DFT results

Formula  Symmetry  Case  Method  Calculated band gap E_g [eV]  measured
K2AgSbO4  I-4  -  HSE06  2.51  -
BaScP  No. 129  -  HISS  0.00  -
LiKSO4  No. 82  -  HSE06  7.17  -
ruthenium (Ru)  No. 223  -  HSE12  0.00  Ru (hexagonal, P63/mmc): band gap 0 eV (a metal, no gap)
NbNi  No. 123  -  PBEsol  0.00  -
Ba3Ca4O7  No. 71  cell parameters taken from Ba3Sr4O7  TM  2.32  -
BaSr2Zn  No. 123  -  HSE06  0.00  -
V2Al3  No. 2  -  HISS  0.00  -
Ta2W4Nb  No. 166  -  HSE06  0.00  -
Ti6Nb2MoNi3  No. 65  -  BLYP  0.00  -
Mg3STe2  No. 164  +1% (10-10) biaxial strain  PBEsol  0.31  -
Ca4Zn  I4/m  -  HSE06  0.00  -
NbCoPdSi2  No. 119  -  LDA  0.00  -
TiV2CN2  No. 164  cell parameters taken from TiNb2CN2  HSE06  0.00  -
Rb2TeF4Br2  No. 139  -  HSE12  3.44  -
Mo3Ag2Cu3  Amm2  on the lattice of Mo3Rh2Cu3  r²SCAN  0.00  -
CdHgZn2Se4  P3m1  at 6 GPa  WC  0.18  -
Y2SiAlC  P4/mmm  -  WC  0.00  -
NbS  Pnma  on the lattice of VS  PBEsol  0.00  -
Y4VP2Se  P2/m  -  PBEsol  0.00  -
Ba2LaTaO6  No. 12  -1% (001) biaxial strain  vdW-DF2  3.49  -
HfPd  No. 63  -  AM05  0.00  -
PbSbO2I  No. 11  -  DD-PBE0+SOC  3.09  PbSbO2I (alloy, I4/mmm): band gap 2.48 eV (UV/Vis diffuse reflectance)
TiSnS2Se2  No. 6  external pressure of 2 GPa  r²SCAN  0.00  -